| Compound | Symmetry | Theory | Bulk elastic modulus [GPa] | observed |
|---|---|---|---|---|
| δ-hafnium nitride | - | DFT-PBEsol | 286 | bulk modulus = 260 GPa |
| CsSc4Se6 | P2/m | DFT-r2SCAN | 36 | - |
| Ag2GeS3 | Cmc2_1 | r2SCAN+rVV10 | 58 | - |
| YMgNi4 | F-43m | DFT-r2SCAN | 134 | - |
| Mn2Co2Ni2SnGe | P-4m2 | DFT-r2SCAN | 162 | - |
| CsBe4As3 | P4/mmm | r2SCAN+rVV10 | 52 | - |
| ordered Ba0.5Sr0.5Si2 | Pnma | r2SCAN+rVV10 | 40 | - |
| LaMnSbO6 | P312 | r2SCAN+U | 150 | - |
| Mg2SnI6 | R3m | r2SCAN+rVV10 | 17 | - |
| Pr7O8Te2 | R-3m | r2SCAN+D4 | 108 | - |
| SrGeN2 | P2_12_12_1 | DFT-PBEsol | 116 | - |
| Ag7MnTiV7O8F32 | P1 | DFT-r2SCAN | 29 | - |